When MgZrO3 in R-3 is calculated with a hybrid's calculation of manganese's light (HSE06 ΔSCF on r2SCAN+U's structure, scaled to measurement), the luminescence energy of divalent manganese is 1.864 eV.
When Ca2O4Ti in Pbam is calculated with a hybrid's calculation of manganese's light (HSE06 ΔSCF on r2SCAN+U's structure, scaled to measurement), the luminescence energy of divalent manganese is 1.384 eV.
When CaSnF6 in R-3 (ion: Mn2+) is calculated with a hybrid's calculation of manganese's light (HSE06 ΔSCF on r2SCAN+U's structure, scaled to measurement), the luminescence energy of divalent manganese is 2.407 eV.
We ran a hybrid's calculation of manganese's light (HSE06 ΔSCF on r2SCAN+U's structure, scaled to measurement) on Ga2MgN4Si in Pmn21 and found that its luminescence energy of divalent manganese is 2.104 eV.
When CaF8Sb2 in C2/m is calculated with a hybrid's calculation of manganese's light (HSE06 ΔSCF on r2SCAN+U's structure, scaled to measurement), the luminescence energy of divalent manganese is 2.197 eV.
We ran a hybrid's calculation of manganese's light (HSE06 ΔSCF on r2SCAN+U's structure, scaled to measurement) on Mg4SSe2Te in Pmn21 (ion: Mn2+, site: Mg) and found that its luminescence energy of divalent manganese is 2.17 eV.
We ran a hybrid's calculation of manganese's light (HSE06 ΔSCF on r2SCAN+U's structure, scaled to measurement) on B2O5SrZn in C2 (remark: relaxed in a mixed state, so perhaps too high) and found that its luminescence energy of divalent manganese is 1.467 eV.
We ran a hybrid's calculation of manganese's light (HSE06 ΔSCF on r2SCAN+U's structure, scaled to measurement) on rock-salt calcium oxide in Fm-3m and found that its luminescence energy of divalent manganese is 2.086 eV.
We ran a hybrid's calculation of manganese's light (HSE06 ΔSCF on r2SCAN+U's structure, scaled to measurement) on petedunnite (CaZnSi2O6) in C2/c and found that its luminescence energy of divalent manganese is 1.82 eV.
We ran a hybrid's calculation of manganese's light (HSE06 ΔSCF on r2SCAN+U's structure, scaled to measurement) on MgSSeZn in R3m and found that its luminescence energy of divalent manganese is 2.209 eV.
When Ag2Cd3Cl8 in C2/m is calculated with a hybrid's calculation of manganese's light (HSE06 ΔSCF on r2SCAN+U's structure, scaled to measurement), the luminescence energy of divalent manganese is 1.825 eV.
We ran a hybrid's calculation of manganese's light (HSE06 ΔSCF on r2SCAN+U's structure, scaled to measurement) on monoclinic zinc tungstate and found that its luminescence energy of divalent manganese is 1.723 eV.